1. ordered Ge0.75Sn0.25 in No. 12, (110) slab, 4.0 Å film, hydrogen-capped: PBEsol theoretical smallest direct gap 2.165 eV
2. Al3As2Sb in No. 44: HSE06 theoretical smallest direct gap 1.788 eV
3. wurtzite carborundum: HSE06@PBE theoretical smallest direct gap 5.071 eV; vs experimental value: SiC (3C, F-43m): smallest direct gap = 6.0 eV (298 K)
4. In2Al2S5O in No. 5, (100) slab, 18.1 Å film: PBEsol theoretical smallest direct gap 0.890 eV
5. Al2PAs in Pmn21, (100) surface, 5.9 Å film: PBEsol theoretical smallest direct gap 0.356 eV
6. In2AlPAs2 in No. 8: PBE0@PBE theoretical smallest direct gap 1.729 eV
7. wurtzite zinc telluride, (11-20) slab, 4.3 Å film: HSE06@PBE theoretical smallest direct gap 3.573 eV; vs experimental value: ZnTe (P63mc): optical gap = 3.13 eV (nanostructure, 1.5 nm, (11-20) face, UV-Vis absorption)
8. antifluorite dicalcium silicide, (111) slab, 4.1 Å film: r2SCAN theoretical smallest direct gap 1.264 eV; vs experimental value: bulk Ca2Si (Pnma): band gap = 0.9 eV (298 K, from conductivity slope or optical absorption edge, not stated which)
9. YSc2AlN4 in No. 160, (11-20) slab, 6.4 Å film: LDA theoretical smallest direct gap 1.506 eV
10. InGaAlP3 in No. 20, (110) slab, 5.3 Å film: HSE06@PBE theoretical smallest direct gap 1.748 eV
11. wurtzite gallium(III) arsenide: PBE0@PBE theoretical smallest direct gap 1.870 eV; vs experimental value: GaAs (zincblende, F-43m): band gap = 1.42 eV (297 K, earlier measurement quoted from literature)
12. ordered InP0.5As0.5 in No. 122, (110) slab, 6.3 Å film: LDA theoretical smallest direct gap 0.780 eV
13. tetragonal germanium oxide, (110) slab, 12.5 Å film: revPBE+D3 theoretical smallest direct gap 1.372 eV; vs experimental value: bulk GeO2 (rutile, P42/mnm): band gap = 4.6 eV (single crystal, spectroscopic ellipsometry)
14. WO2Br2 (tungsten dibromide dioxide) in No. 51, two-dimensional (2D) nanosheet, 1 layer: rev-vdW-DF2 theoretical smallest direct gap 0.793 eV
15. wurtzite InP in P63mc: GLLB-SC theoretical smallest direct gap 1.294 eV; vs experimental value: InP (P63mc): band gap = 1.42 eV (nanostructure, 300 K, photoluminescence)
16. ZnSiCS in No. 160: GLLB-SC theoretical smallest direct gap 3.101 eV
17. MgO (magnesia), (001) slab, 8.4 Å film: r2SCAN theoretical smallest direct gap 4.251 eV; vs experimental value: bulk MgO (rock-salt, Fm-3m): band gap = 7.8 eV (approximate)
18. hexagonal cadmium(II) telluride in No. 186, (10-10) slab, 7.9 Å film: PBEsol theoretical smallest direct gap 1.399 eV; vs experimental value: CdTe (P63mc): band gap = 1.47 eV (film, UV-Vis absorption)
19. GeSiN2O in No. 4, (100) slab, 4.8 Å film: PBE0@PBE theoretical smallest direct gap 4.984 eV
20. ZnWO4 (zinc tungsten oxide) in No. 13, (001) slab, 5.0 Å film: HSE06@PBE theoretical smallest direct gap 5.812 eV
21. HfWN2O2 in Pc: HSE06@PBE theoretical smallest direct gap 2.258 eV
22. ordered Ge0.5Si0.5O2 in No. 65, (010) slab, 6.1 Å film: GLLB-SC theoretical smallest direct gap 4.929 eV
23. monoclinic InGaO3 in C2/m: HSE06@PBE theoretical smallest direct gap 3.420 eV; vs experimental value: band gap = 3.3 eV (β-Ga2O3 type, approximate)
24. Li4NCl in No. 166, (11-20) slab, 7.2 Å film: HSE06@PBE theoretical smallest direct gap 2.491 eV
25. alpha-gallia, (0001) slab, 9.1 Å film: PBE0@PBE theoretical smallest direct gap 5.073 eV; vs experimental value: bulk Ga2O3 (α (corundum), R-3c): smallest direct gap = 5.3 eV
26. MgBeO2 in P3m1: r2SCAN theoretical smallest direct gap 5.329 eV
27. PtS2 (platinum(IV) sulfide) in No. 164, two-dimensional (2D) nanosheet, 1 layer: r2SCAN theoretical smallest direct gap 2.163 eV
28. ordered In0.25Ga0.75Se in No. 8, two-dimensional (2D) nanosheet, 1 layer: HSE06@PBE theoretical smallest direct gap 2.688 eV
29. YbTlSSe in No. 160, (11-20) slab, 8.4 Å film: PBE (remark: 4f levels left out) theoretical smallest direct gap 0.996 eV
30. rhombohedral Bi2Se3 in R-3m, sheet, 3 layers: PBE0@PBE theoretical smallest direct gap 1.175 eV; vs experimental value: Bi2Se3 (tetradymite-type layered, R-3m): optical gap = 0.82 eV (few layers, film, 2 layers, optical absorption)
31. ordered Cd0.5Mg0.5S0.5Te0.5 in No. 156: HSE06@PBE theoretical smallest direct gap 1.409 eV
32. zinc-blende gallium(III) nitride in No. 216, (110) slab, 9.6 Å film: PBEsol theoretical smallest direct gap 1.590 eV; vs experimental value: bulk GaN (zincblende, F-43m): band gap = 3.23 eV (direct, modulated photoreflectance)